Ag2CdI4 [I-42m]
functional: r²SCAN+rVV10
energy of formation: -0.7 eV per atom

NbTi3Si2Ge2 [Pmmm]
functional: GGA-PBEsol
volume: 15 Å³ per atom

V2B [I4/mcm, No. 140]
functional: optB88-vdW
density of states within about 0.4 eV of the Fermi level: 0.623 states/eV per atom

Sc2Al3 [P4/m, No. 83]
functional: optB88-vdW
density of states within about 0.2 eV of the Fermi level: 0.655 states/eV per atom

Cu3AsS4 [P-43m, No. 215], uniaxial strain ε = +1% along [110]
functional: r²SCAN
density of states within about 0.2 eV of the Fermi level: 0.282 states/eV per atom
energy relative to the unstrained cell: 0.516 meV/atom
uniaxial stress, positive in tension: 0.859 GPa

TaZr4TiN6 [P4mm]
functional: r²SCAN
density of states within about 0.4 eV of the Fermi level: 0.359 states/eV per atom

PbSn2ZnTe4 [C2/m]
functional: LDA
volume: 29 Å³ per atom

In2Ga3AlN6 [P3m1, No. 156]
functional: r²SCAN
lattice constant a: 3.280 Å
lattice constant c: 16.18 Å
density: 6.057 g/cm³
mean distance to the nearest neighbour: 1.957 Å

C5H3ClN2O2 [P1, No. 1], external pressure of 4 GPa
functional: optB88-vdW
volume: 10 Å³ per atom
lab value: C5H3ClN2O2 (P1) at ambient pressure: volume = 11.50 Å³/atom (100 K, diffraction)

La2ZnSi [Pmc21, No. 26]
functional: MACE-MPA-0 (machine-learned potential)
remark: without LO-TO splitting
top optical phonon: 222 cm⁻¹

Cd2ZnS2Te [P3m1, No. 156]
functional: r²SCAN
volume: 26 Å³ per atom

ScTiNi4Al2 [P4/mmm, No. 123], lattice fixed to that of ScTiCu4Al2
functional: r²SCAN
calculated band gap: 0.0 eV

Pd2PtCu [P4/mmm, No. 123], lattice fixed to that of Pd2PtAu
functional: SevenNet-0 (machine-learned potential)
remark: without LO-TO splitting
top optical phonon: 118 cm⁻¹

RbK2ScCl6 [R-3], +1.5% uniaxial strain along [11-20]
functional: LDA
energy relative to the unstrained cell: 0.349 meV/atom
uniaxial stress, positive in tension: 0.263 GPa

Zr3ZnGa3Ge2 [P-62m, No. 189]
functional: MACE-MPA-0 (machine-learned potential)
lowest optical phonon at the zone centre (negative if imaginary): 81.09 cm⁻¹

SrCaTi2SnO8 [Cm, No. 8]
functional: Hartree-Fock
remark: doubtful: the cell is unstable against strain in DFT
bulk modulus: 141 GPa